When a 2D sheet of 2H-WS2 (2 ML) is calculated with rev-vdW-DF2, the E_vac − E_VBM is 5.55 eV. Experimentally, WS2 (R3m) has an ionisation energy of 5.74 eV (film, 1 layer).

We ran DFT-HSE06 on a (010) slab of NbVO5 (Cm) (slab thickness = 9.2 Å) and found that its E_vac − E_VBM is 7.77 eV.

We ran PBE0@PBE on a (110) thin film of BaTe (around 10 angstroms thick, outermost barium swapped out for strontium) and found that its E_vac − E_VBM is 5.22 eV.

We ran DFT-PBEsol on a 2D sheet of Na2ReIBr5 and found that its E_vac − E_VBM is 6.13 eV.

We ran DFT-PBEsol on a (010) slab of ZnBi (Pbca) (slab thickness = 7.9 Å) and found that its E_vac − E_VBM is 4.30 eV.

When a (0001) slab of β-Si3N4 (slab thickness = 5.8 Å) is calculated with rev-vdW-DF2, the E_vac − E_VBM is 6.36 eV.

We ran WC on the (001) surface of In2WO6 (P42/mnm) (9.6 Å film) and found that its E_vac − E_VBM is 4.81 eV.

When the (11-20) surface of CaZnO2 (R-3m) (8.0 Å film) is calculated with BLYP+D3, the E_vac − E_VBM is 3.28 eV.

We ran DFT-PBE on a sheet of HfS2 (P63mc) (2 layers) and found that its E_vac − E_VBM is 6.46 eV.

When a (11-20) slab of ordered Cd0.5Zn0.5Se (P3m1) (slab thickness = 8.3 Å) is calculated with DFT-PBE, the E_vac − E_VBM is 5.81 eV.

We ran DFT-PBEsol on a (100) slab of LaCuOSe (P4/nmm) (slab thickness = 6.0 Å) and found that its E_vac − E_VBM is 3.35 eV.

We ran WC on a (11-20) slab of CdGeN2 (P3m1) (slab thickness = 4.9 Å) and found that its E_vac − E_VBM is 5.29 eV.

We ran HSE06@PBE on a (001) slab of open-framework Si (Si24) (d_slab = 19.1 Å, hydrogen termination) and found that its E_vac − E_VBM is 4.73 eV.

When the (11-20) surface of Ga2S3 (R-3c) (9.3 Å film) is calculated with HSE06@PBE, the E_vac − E_VBM is 6.93 eV.

We ran r²SCAN+D3(BJ) on a 2D sheet of β-GaS (2 ML) and found that its E_vac − E_VBM is 6.22 eV. As measured, GaS (P63/mmc) has an ionisation energy of 6.5 eV.

When a (11-20) slab of wurtzite BN (slab thickness = 12.7 Å) is calculated with HSE06@PBE, the E_vac − E_VBM is 7.53 eV.